A 2D sheet of MnBiSbTe₄ in R3m (1 layer thick) was studied in LDA, where its cleavage energy equals 0.28 J m-2.
Within SevenNet-0 (machine-learned potential), sinoite (Si₂N₂O) is found to have a Voigt–Reuss–Hill shear modulus of 89.40 GPa, a Young's modulus (Voigt–Reuss–Hill average) of 220.7 GPa, a ν (Hill average) of 0.234, a longitudinal wave velocity of the polycrystalline aggregate of 9.710 km s⁻¹, a vt (polycrystal) of 5.720 km s⁻¹ and a θD from elastic constants of 820.3 K. Experiment gives it a shear modulus of 92 GPa (ceramic, hot-pressed), a Young's modulus of 216.5 GPa (polycrystal, 100% dense, ultrasonic pulse-echo overlap and resonance) and a Poisson's ratio of 0.2 (polycrystal, 100% dense, ultrasonic pulse-echo overlap and resonance).
Within MACE-MPA-0 (machine-learned potential), a (100)-oriented NiPdSi₂ surface in P2₁ (4.5 Å slab) is found to have a specific surface energy of 0.88 J m-2.
Substitutional aluminum on the germanium site (Al_Ge) in SnGeO₄ in Cmmm (1 of 4 replaced) was studied in PBE, where its a-axis length equals 6.540 Å, its cell parameter along the b axis equals 6.631 Å, its c lattice constant equals 3.084 Å, its ⟨dNN⟩ (dopant site, 6-fold coordination) equals 1.951 Å and its volume change per atom equals -0.115 %.
Substitutional aluminum on the cadmium site (Al_Cd) (next to 3 Se and 1 Te) in Cd₂SeTe in R3m (1 of 14 replaced) was studied in MACE-MPA-0 (machine-learned potential), where its substitutional energy equals 0.29 eV.
Within LDA, rocksalt NbC in Fm3̄m is found to have an average DOS within approximately ±0.4 eV of the Fermi level of 0.385 states/eV per atom.
Pb substituting for In in a sheet of InGaSe3 (25% Pb) was studied in LDA (remark: doubtful), where its work function equals 5.73 eV.
Within LDA, a neutral C vacancy in TaNbCN in R3m (28-atom cell) is found to have an average DOS within approximately ±0.4 eV of the Fermi level of 0.342 states/eV per atom.